Within HSE, BPS₄ in I222 is found to have a calculated smallest valence-to-conduction band separation at the same k-point of 3.15 eV. In the lab, BPS4 (alloy, Ibam) shows a band gap of 3.3 eV (UV-vis-NIR spectroscopy).
Within r²SCAN, ordered SrSn₀.₅Ge₀.₅O₃ in I4/m is found to have a density of 6.35 g/cm3, an energy above the convex hull of competing phases of 45 meV per atom and a cohesion energy of 5.23 eV atom⁻¹.
ThRhSb in F4̄3m (temperature: 300) was studied in Boltzmann equation in PET-OMat, on a structure that the potential relaxed and DFT didn't, where its average lattice thermal conductivity at room temperature from the Boltzmann transport equation with a machine-learned potential equals 3.56 W/m·K, its κph at room temperature along the most thermally conductive direction, from the BTE using a machine learning potential (MLP) equals 3.56 W/m·K, its lowest principal lattice thermal conductivity (LTC) at room temperature from a phonon BTE calculation with a machine learning potential (MLP) equals 3.56 W/m·K, its lattice thermal conductivity anisotropy ratio κ_max/κ_min at room temperature (BTE, machine-learned potential) equals 1.00, its average isotopically pure lattice thermal conductivity at room temperature (BTE, machine-learning potential) equals 3.57 W/m·K and its mean ratio of phonon linewidth to phonon frequency at room temperature from the Boltzmann equation with MLIP force constants equals 1.5 %.
BaSnS₂ in P2₁/c was studied in r2SCAN+rVV10, where its density equals 4.55 g/cm3, its energy above the convex hull of competing phases equals 36 meV per atom and its cohesion energy equals 4.46 eV atom⁻¹. Experiment gives it a density of 4.6298 g/cm³ (monoclinic, X-ray density).
Pb₄Se₃Cl₂ in P3̄m1 was studied in HSE, where its calculated band-gap energy equals 1.33 eV.
Within r²SCAN, CaPO₃F in Cc is found to have a ΔHf of -3.04 eV atom⁻¹.
ScAcO3 in R-3c was studied in r2SCAN with independent particles and HSE06's gap, where its Abbe number Vd equals 44.2.
Within r2SCAN, of the electrons alone, at long wavelengths, TeO₂ in P2₁2₁2₁ is found to have a birefringence magnitude of 0.114 and a refractive index n of 2.168. Experimentally, TeO2 (phase not stated) has a refractive index of 2.26 (at 633 nm, circularly polarised light). Experimentally, TeO2 (tellurite, Pbca) has a size of the birefringence of 0.35 (single crystal, at 671 nm).
Within r²SCAN, Mg₂PdB₂ in R3̄m is found to have a calculated band-gap energy of 0.00 eV.
Within HSE, V₂O₅ in P4/nmm is found to have a calculated band-gap energy of 2.36 eV. Measurements on V2O5 (Pmmn) find a band gap of 2.06 eV (powder, diffuse reflectance).
Within GGA-PBEsol, C15 ScAl2 in Fd-3m is found to have a line resistivity at 8 nm linewidth and 300 K (square cross-section) of 35.0 micro-ohm cm.
Within r2SCAN+rVV10, SrZnSbF in P4/nmm is found to have a volume per atom of 21.4 Å³ per atom.
Within AMSET without the carriers' screening of phonons (r2SCAN's bands fitted to HSE06's, with spin-orbit coupling), LiRhS₂ in P3̄m1 (temperature: 300, bands: hse06, carriers: holes, doping: 19) is found to have a thermoelectric power from AMSET for 10¹⁹ holes/cm³ at room temperature of 498 μV K⁻¹.
Within HSE, Mg₆HfO₈ in Fm3̄m is found to have a calculated band-gap energy of 6.19 eV.
BaYAgSe₃ in Cmcm was studied in r2SCAN+rVV10, where its ΔHf equals -1.82 eV atom⁻¹.
CsZnPS4 in P4/n was studied in r2SCAN+rVV10, where its volume per atom equals 27.4 Å³ per atom.